Within PBE, In₂Co₂₁B₆ [Fm3̄m] is found to have a net moment of 0.7 μB per atom.
NbCrPbCaO₆ [F4̄3m] (fixed SrPbCrNbO₆ cell) was studied in PBE0, where its net moment equals 0.3 μB per atom.
Within LAK, NiPdPtRu [Pmmm] (fixed FePtPdNi cell) is found to have a net moment of 1.0 μB per atom.
AlCo [R3̄m] (spin-polarized, FM) was studied in r2SCAN, where its net moment equals 0.6 μB per atom.
Within PBEsol, perovskite MnRbF₃ [Pm3̄m] (-4.5% (001) biaxial strain) is found to have a net moment of 0.0 μB per atom.
Fe₂PbO₄ [Cc] was studied in WC, where its net moment equals 0.0 μB per atom.
Within WC, L10 FeNi [P4/mmm] is found to have a net moment of 1.6 μB per atom. Experiment gives Fe0.5Ni0.5 (alloy, Fm-3m) a saturation moment per atom of 1.65 μB (magnetisation).
Zn₉Cr₂Si₃ [P3̄m1] was studied in PBE, where its net moment equals 0.0 μB per atom.
Within PBE, AlMn₃C [Pm3̄m] is found to have a net moment of 0.8 μB per atom. As measured, it has a saturation moment per atom of 0.726 μB (powder, 77 K, Faraday balance).
Within PBEsol, perovskite CrLuO₃ (under 9 GPa) (remark: not the ground state) is found to have a net moment of 0.6 μB per atom.
rutile VO2 [P42/mnm] was studied in PBEsol, where its net moment equals 0.3 μB per atom.
L10 CoPt was studied in WC (remark: not the ground state), where its net moment equals 0.0 μB per atom. Experimentally, it has a net moment of 1.2 μB/atom.
Within r2SCAN, TbAs [Fm3̄m] (uniaxial strain ∥ [110]: +1%, transverse dimensions constant) is found to have a net moment of 3.0 μB per atom.
Within r²SCAN+D3(BJ), V₂TiTaO₈ [Cm] ((001) in-plane biaxial strain of -3%, no out-of-plane cell relaxation) is found to have a net moment of 0.2 μB per atom.
MnCdTe2 [R3m] (spins alternating (10-11) planes) was studied in PBE, where its net moment equals 0.0 μB per atom.
cubic RuCaO₃ [Pm3̄m] (fixed SrRuO₃ cell) was studied in PBEsol, where its net moment equals 0.4 μB per atom.